DFT results

formula, space group, case, functional, remark, result, measured
AsSbSeTe2, -, sheet, PBE, without LO-TO splitting, highest phonon wavenumber at q = 0 (without LO–TO splitting) 192 cm-1, -
AuAgSn3, C2, -, r2SCAN+rVV10, -, density of states within about 0.2 eV of the Fermi energy 0.351 states/eV per atom, -
NiCu3, Pmm2, -, RPBE, doubtful: it includes the strain energy of another functional's geometry, E_form 0.1 eV atom⁻¹, -
ordered CdSe0.75S0.25, Pm-3m, biaxially strained by +1% in the (001) plane, LDA, -, V/N 22 Å³ per atom, -
Li2TaPO6, R-3, -, HSE06@PBE, -, computed lowest direct band-gap energy E_dir 5.698 eV, -
Mn2IrCo, C2/m, +3% biaxial strain in the (001) plane, PBEsol, not the ground state, density of states within about 0.2 eV of the Fermi energy 1.494 states/eV per atom; mean Fermi speed 2.744 10⁵ m/s; electron spin polarization in an energy window around E_F 9.31 %; largest local magnetic moment (spin contribution) 0.955 μB; E_strained − E_unstrained 30.72 meV atom⁻¹; mean in-plane stress (negative in compression) 13.38 GPa, -
Ru5Rh, C2/m, +2.4% biaxial strain in the (001) plane, r2SCAN, -, V/N 14 Å³ per atom, -
PbSiCTe, R3m, 2 GPa, r2SCAN, -, a-axis length 3.781 Å; unit-cell parameter c 24.63 Å; ρ 6.124 g/cc; average nearest-neighbor distance ⟨d_NN⟩ 2.121 Å, -
LaY2AlO6, Cm, -, HSE06@PBE, -, computed bandgap energy 4.6 eV, -
hexagonal potassium antimonide, -, 1 GPa, PET-OMAD-S (machine-learned potential), -, V/N 39 Å³ per atom, K3Sb (P63/mmc) at ambient pressure: volume = 42.02 Å³/atom (diffraction)
CoMn, Pm-3m, -, PBE, -, bulk modulus B_0 195 GPa, -
HgIn, R-3m, -, LDA, -, density of states within about 0.2 eV of the Fermi energy 0.392 states/eV per atom; mean Fermi speed 12.93 10⁵ m/s, -
α-beryllium oxide, -, uniaxially strained by +1.5% along [0001], HSE06@PBE, -, computed bandgap energy 9.4 eV, "unstrained BeO (wurtzite, P63mc): band gap = 10.6 eV"
CaF2, Fm-3m, +0.5% uniaxial strain along [001], MACE-MPA-0 (machine-learned potential), -, E_strained − E_unstrained 0.135 meV atom⁻¹; longitudinal stress in uniaxial tension (+) or compression (−) 0.615 GPa, -
Sr3Sc3In2C2, P-4m2, -, r2SCAN, -, density of states within about 0.2 eV of the Fermi energy 0.853 states/eV per atom, -
MgPb3Zn2Te6, P3m1, on the lattice of MgCd3Zn2Te6, LDA, doubtful, density of states within about 0.4 eV of the Fermi energy 0.098 states/eV per atom, -
SrPbF4, R-3m, biaxially strained by +2% in the (0001) plane, PBE, -, a-axis length 4.281 Å; unit-cell parameter c 20.11 Å; ρ 5.788 g/cc; average nearest-neighbor distance ⟨d_NN⟩ 2.539 Å; d_min(Sr–first shell) 2.510 Å; maximum first-shell bond length around strontium 2.593 Å, -
SnSi5, Imm2, -, PBEsol, doubtful: the gap is so narrow that the bands may be inverted, effective mass of electrons 0.26 mₑ, -
Mg2ZnO3, Immm, biaxially strained by +2% in the (010) plane, GW (G0W0 from PBEsol), -, computed bandgap energy 4.4 eV, -
Pt2ZnCoO4, P2/m, biaxially strained by -3% in the (100) plane, r2SCAN+SOC, -, density of states within about 0.2 eV of the Fermi energy 0.495 states/eV per atom, -
Cs2FBr, R-3m, -, PET-MAD-S 1.6 (machine-learned potential), -, V/N 36 Å³ per atom, -
Pb2ZrTiO6 (PZT 50/50), P4/mmm, -, PBEsol, -, C13 106.6 GPa; C33 315.4 GPa; C44 78.34 GPa, -
Sn3Ge3Si6N16, P1, biaxially strained by -1.5% in the (010) plane, r2SCAN, -, a-axis length 5.886 Å; length of lattice vector b 8.178 Å; unit-cell parameter c 8.023 Å; ρ 4.754 g/cc; average nearest-neighbor distance ⟨d_NN⟩ 1.756 Å; d_min(Ge–first shell) 1.797 Å, -
ordered Cd0.25Zn0.75Se, Pmm2, biaxially strained by +1.2% in the (100) plane, PBE+D3, -, computed lowest direct band-gap energy E_dir 0.729 eV, "Cd0.25Zn0.75Se (alloy, F-43m): band gap = 2.46 eV (film, 15 K, photoluminescence)"
ordered Hf0.75Zr0.25S2, C2/m, uniaxially strained by +2% along [001], rev-vdW-DF2, -, directionally averaged hole effective mass (harmonic mean) 0.651 mₑ; E_strained − E_unstrained 3.779 meV atom⁻¹; longitudinal stress in uniaxial tension (+) or compression (−) 2.780 GPa, -
CaHgBi, F-43m, -, PET-MAD-S 1.6 (machine-learned potential), without LO-TO splitting, highest phonon wavenumber at q = 0 (without LO–TO splitting) 133 cm-1, -
In2S3 (indium sulfide), -, "2D form, at the lattice parameters of Sb2S3", PBEsol, -, E_vac − E_CBM 4.3 eV, -
ZnSiO3 (zinc metasilicate), Cm, -, RPBE, -, computed lowest direct band-gap energy E_dir 1.243 eV, -
Mn3RhN, Pm-3m, -, PBE, -, ν (Hill average) 0.261; polycrystalline P-wave velocity 7.611 km/s; shear sound speed (polycrystalline) 4.326 km/s; elastic-constant Debye temperature T_D 652.9 K, -
In4Se3S, P3m1, -, r2SCAN+D4, doubtful: it includes the strain energy of another functional's geometry, E_form -0.7 eV atom⁻¹, -
ordered CoGe0.25Si0.75, R3, 8 GPa, GFN1-xTB (tight binding), -, V/N 11 Å³ per atom, -
monoclinic hafnium oxide, P2_1/c, biaxially strained by -3% in the (100) plane, HSE06@PBE, -, computed bandgap energy 5.8 eV, "unstrained HfO2 (monoclinic, P21/c): band gap = 6.0 eV (approximate)"